Calculated properties

Formula & Symmetry & System & Functional & Result & experiment \\
\hline
orthorhombic GaAlZr$_6$N$_2$ & #38 & - & LDA & calculated band gap 0.00 eV & - \\
C10H14O4Pt & P-1 & -0.8% biaxial strain in the (001) plane & r²SCAN+rVV10 & volume 8.9 Å³ per atom & unstrained C10H14O4Pt (P-1): volume = 9.54 Å³/atom (200 K, diffraction) \\
orthorhombic Al$_6$TiTa & #67 & at p = 8 GPa & r2SCAN & density of states within about 0.4 eV of the Fermi level 0.271 states/eV per atom & - \\
triclinic C$_6$H$_{12}$S$_2$ & #2 & at p = 1.5 GPa & r²SCAN+D3(BJ) & calculated band gap 2.36 eV & - \\
cubic Ta$_2$Ca$_2$O$_7$ & #227 & under uniaxial strain of +0.8% in the [111] direction & HSE06 & calculated band gap 3.76 eV & - \\
WMn2InB4 & Pmmm & - & PBEsol & shear modulus (Hill average) 93.02 GPa; Young's modulus (Hill average) 243.7 GPa; Poisson's ratio (Hill average) 0.310; longitudinal speed of sound in a polycrystal 5.934 km/s; transverse speed of sound in a polycrystal 3.114 km/s; elastic Debye temperature 484.9 K & - \\
monoclinic Sn$_3$HgPb$_2$S$_6$ & #12 & - & r2SCAN & formation energy -0.45 eV per atom & - \\
Ni3In2Te2 & C2/m & +1.5% biaxial strain in the (100) plane & PBEsol+DMFT & largest lasting moment of a d shell in the paramagnet 0.067 μB; largest instantaneous moment of a d shell 0.967 μB; mass enhancement of the quasiparticles 1.235 & - \\
orthorhombic PtLaGe$_2$ & #63 & under uniaxial strain of +1.2% in the [010] direction & SevenNet-l3i5 (machine-learned potential) & energy relative to the unstrained cell 0.683 meV/atom; uniaxial stress, positive in tension 0.844 GPa & - \\
orthorhombic Bi$_2$SrS$_4$ & #63 & - & r2SCAN & onset of strong absorption (10 per μm) 2.247 eV; reflectance at 589 nm 37.27 %; refractive index at 589 nm 4.119; refractive index at 193 nm 1.324; extinction coefficient at 193 nm 1.467 & - \\
orthorhombic Ti$_2$CaO$_4$ & #63 & under biaxial strain of +0.5% in the (001) plane & GFN1-xTB (tight binding) & calculated band gap 0.00 eV & - \\
tetragonal In$_3$Ir$_4$Fe & #123 & lattice fixed to that of FeIr$_4$Al$_3$ & r²SCAN+SOC & net magnetic moment 0.52 μB per atom & - \\